compound; symmetry; case; theory; remark; result; measured
Mg2Pd3Zn; P4/mmm; -; SevenNet-0 (machine-learned potential); doubtful: it relaxed to a cell whose proportions differ from the given one's by over 8%; "stiffness matrix element C44 42.88 GPa; Voigt-Reuss-Hill Poisson ratio ν_VRH 0.407; polycrystalline longitudinal elastic wave velocity vl 4.254 km s⁻¹; shear sound speed (polycrystalline) 1.685 km s⁻¹; elastic Debye temperature θD 227.4 K"; -
Cu2Co2PtNi; P4/mmm; -1% biaxial strain parallel to (001); GGA-PBEsol; -; net magnetization 0.67 Bohr magnetons per atom; -
HfPd; P4/nmm; -; AM05; -; average DOS within approximately ±0.2 eV of the Fermi level 0.864 states/eV per atom; -
YFe2Si2; I4/mmm; -; GGA-PBEsol; -; "mass per unit volume 5.891 g/cm³; mean nearest-neighbour distance 2.402 angstrom; cell length a 3.914 angstrom; unit cell dimension c 9.447 angstrom; mean bond length between the Y site and its 18 nearest neighbours 3.100 angstrom"; a = 3.923, c = 9.951 Å (powder X-ray diffraction)
B5N2PAs2; Cm; -; r²SCAN; -; formation energy per atom -0.10 eV atom⁻¹; -
Cd2InPN4; Pmn21; -; GGA-PBEsol; -; formation energy per atom -0.15 eV atom⁻¹; -
Mn2B2Si; Cmmm; -2.4% biaxial strain in the (001) plane; SCAN+rVV10; -; mean atomic volume 8.0 A^3/atom; -
tetragonal palladous oxide; -; +3% uniaxial deformation along [001], cell otherwise fixed; optB86b-vdW; -; "strain energy 10.69 meV per atom; longitudinal stress in uniaxial tension (+) or compression (−) 9.284 GPa"; -
Ag2CdGeTe3Se; Cm; -; r²SCAN; -; formation energy per atom -0.24 eV atom⁻¹; -
InGdPtGe2; I-4m2; -; SevenNet-l3i5 (machine-learned potential); -; lowest q = 0 optical phonon frequency ν_opt (minus sign if imaginary) 27.34 cm-1; -
CdTa3B8; P6/mmm; -; PET-OMat-S (machine-learned potential); doubtful: the cell is unstable against strain in DFT; "stiffness matrix element C11 437.2 GPa; stiffness matrix element C12 18.02 GPa; stiffness matrix element C13 21.54 GPa; stiffness matrix element C33 35.62 GPa; stiffness matrix element C44 -207.8 GPa"; -
Li2Ca2BrCl5; P1; -; HSE; doubtful; hole effective mass mh* harmonically averaged over directions 1.970 m_e; -